Benchmark for SeOF2 (Pca21)

### Volume
| source | value | notes |
|---|---|---|
| r2SCAN+D3(BJ) | 15.31 Å³/atom | calculated |
| r2SCAN+rVV10 | 15.36 Å³/atom | calculated |
| HSE06+D3(BJ) | 16.14 Å³/atom | calculated |
| SevenNet-0+D3(BJ) (machine-learned potential) | 15.4 Å³/atom | calculated |
| LDA | 12.53 Å³/atom | calculated |
| PET-OMAD-S+D3(BJ) (machine-learned potential) | 15.27 Å³/atom | calculated |
| r2SCAN+D4 | 15.71 Å³/atom | calculated |
| HSE06+D3 | 16.46 Å³/atom | calculated |
| rVV10 | 15.73 Å³/atom | calculated |
| rev-vdW-DF2 | 15.54 Å³/atom | calculated |
| lab | 16.44 Å³/atom | diffraction |